Crystal; Symmetry; Case; Theory; Remark; Result; lab value
Cs3Tl2I7; I4/mmm, #139; -; DFT-r2SCAN; -; bulk elastic modulus 13 GPa; -
LaAsO3; P21/m, #11; -; DFT-HSE06; -; cell volume per atom 14.1 A^3/atom; -
La3Fe5O12; Ia-3d; -; HSE06, on the structure from r2SCAN; -; ion-clamped dielectric constant from the HSE06 hybrid functional 4.68; -
Cd15TcO8Te8; C2, #5; -; DFT-HSE06; -; calculated energy gap 0.00 eV; -
ZnInGaO4; C2/m, #12; -; DFT-HSE06; -; "calculated minimum direct energy gap 3.14 eV; bandgap calculated with spin–orbit coupling (SOC) 3.05 eV"; ZnInGaO4 (R-3m): band gap 3.5 eV (single crystal), band gap 3.27 eV (powder, optical gap)
Sc2GaTe; Cmcm; (010) surface; DFT-r2SCAN; -; surface formation energy 0.18 J/m²; -
Sc3BO6; Pnma, #62; (100) surface; DFT-r2SCAN; -; surface formation energy 1.49 J/m²; -
ordered MgGeAs1.5P0.5; C2, #5; -; DD-RSH-CAM with spin-orbit coupling; -; calculated DD-RSH-CAM minimum direct gap minus fundamental gap 0.00 eV; -
Zr8Ga4CN3; P-3m1, #164; (10-10) surface; DFT-r2SCAN; -; surface formation energy 1.62 J/m²; -
Zr10Ga3Sb3; P-62m, #189; -; DFT-r2SCAN; -; "G 64 GPa; elastic modulus (E) 162 GPa"; -
Bi14CrO24; P1, #1; neutral vacant O site; DFT-r2SCAN; -; change in net spin moment caused by a single vacancy 0.00 μB; -
Li3Mg; Pmm2, #25; -; r2SCAN+rVV10; -; bulk elastic modulus 19 GPa; -
CsPbIBr2; Pnma, #62; -; r2SCAN+rVV10; -; "crystallographic density D_x 5.27 g/cm3; formation energy with respect to competing phases 14 meV atom⁻¹; crystal binding energy relative to isolated atoms 3.04 eV/atom"; -
tetragonal BiOBr; -; -; DFT-r2SCAN; -; cell volume per atom 21.9 A^3/atom; volume 20.64 Å³/atom (diffraction)
C15 YbNi2; -; -; DFT-r2SCAN; -; formation energy per atom -0.32 eV/atom; formation enthalpy -96.01 kJ/mol (Knudsen effusion vapour pressures)
FeAs2O6; P-31m, #162; -; r2SCAN+U; -; "crystallographic density D_x 5.47 g/cm3; formation energy with respect to competing phases -22 meV atom⁻¹"; -
PtGa; P213; (210) surface; DFT-r2SCAN; -; work function Φ 4.85 eV; -
Ni7Cu3; C2/m, #12; -; DFT-r2SCAN; -; bulk elastic modulus 203 GPa; -
realgar (As4S4); P21/c, #14; -; r2SCAN+rVV10; -; "G 7 GPa; elastic modulus (E) 18 GPa"; -
MgAg5Zn4; P4/mmm; -; DFT-r2SCAN; -; calculated energy gap 0.00 eV; -
NaBaSn; Imm2, #44; Be interstitial; the study of a defect (r2SCAN, against HSE06's band edges); -; "defect formation energy at mid-gap under the most favorable growth conditions 0.72 eV; energy to form the interstitial from its elemental reservoir at a mid-gap Fermi level 0.72 eV"; -
Ir2B; P63/mmc, #194; -; DFT-r2SCAN; -; "crystallographic density D_x 18.48 g/cm3; formation energy with respect to competing phases 47 meV atom⁻¹; crystal binding energy relative to isolated atoms 6.97 eV/atom; density of states at the Fermi level 0.60 per eV per atom"; -
Mg4CdTl3; P4/mmm, #123; -; DFT-r2SCAN; -; "G 7 GPa; elastic modulus (E) 20 GPa"; -
La5Ge2C2; Pnma, #62; (101) surface; r2SCAN+rVV10; -; surface formation energy 1.03 J/m²; -
Fe5(PO4)4; P-1; -; DFT-HSE06; -; total magnetic moment per atom 0.00 μB per atom; -
Ni6Zn3In; P21/m; -; DFT-PBEsol; -; formation energy per atom -0.18 eV/atom; -
Zr4BN2; Cmmm, #65; (201) surface; DFT-r2SCAN; on (201), next to B and Zr; "r2SCAN E_act for H2_ads dissociation 0.24 eV; TS energy for H2 bond scission calculated with the r2SCAN meta-GGA -0.06 eV; E_FS(H2 dissociation, adjacent fragments, r²SCAN) -1.26 eV"; -
Zr23NbN12; Pmm2, #25; -; DFT-r2SCAN; -; "crystallographic density D_x 6.80 g/cm3; formation energy with respect to competing phases 11 meV atom⁻¹; crystal binding energy relative to isolated atoms 6.77 eV/atom; density of states at the Fermi level 0.42 per eV per atom"; -
Sr6CdHf(BO3)6; R-3, #148; -; DFT-r2SCAN; -; total magnetic moment per atom 0.00 μB per atom; -
Cu2Nb3Se6; Cmc21, #36; -; r2SCAN+rVV10; -; total magnetic moment per atom 0.00 μB per atom; -
FeCoSn4; I422, #97; -; DFT-r2SCAN; -; "crystallographic density D_x 8.57 g/cm3; formation energy with respect to competing phases 216 meV atom⁻¹; crystal binding energy relative to isolated atoms 3.56 eV/atom; density of states at the Fermi level 0.43 per eV per atom"; -
La2Pd3Sn5; Ibam, #72; -; DFT-r2SCAN; -; bulk elastic modulus 87 GPa; -